Crystal, Symmetry, Method, V/N [Å^3/atom], measured
Si3H3OBr7·2H2O, P1, r2SCAN, 23.2, -
CoInSiY6, "Immm, orthorhombic", r2SCAN, 26.3, -
Ce2Co3Ge5, "Ibam, orthorhombic", r2SCAN, 16.7, -
HgI6Pt2, "P-1, triclinic", r²SCAN+rVV10, 34.9, -
Sc2AlC2Cl, R3m, r²SCAN+rVV10, 14.3, -
Cu2LiS2, "P3m1, trigonal", r2SCAN, 15.5, -
NPtSc3, "P4/mmm, tetragonal", r2SCAN, 16.3, -
AsBaMn, "P4/nmm, tetragonal", r2SCAN, 30.1, -
Li7Sn, Im-3m, PBE, 18.7, -
HgTe2Zn, "I-42d, tetragonal", r²SCAN+rVV10, 31.2, -
Ga2O3, "Pbcn, orthorhombic", r2SCAN, 9.4, "Ga2O3 (C2/m): volume 10.44 Å³/atom (273 K, diffraction)"
AuLiS, "Cmme, orthorhombic", HSE06+D3, 17.7, "AuLiS (Fddd): volume 18.69 Å³/atom (153 K, diffraction)"
As2Pd2Ra, "I4/mmm, tetragonal", r2SCAN, 23.6, -
As2CoFeO8, "P-4, tetragonal", r²SCAN+U, 17.2, -
Cs2HgCdF6, Fm-3m, r²SCAN+rVV10, 18.3, -
K2Na4O6, "P-6m2, hexagonal", HSE06, 14.6, -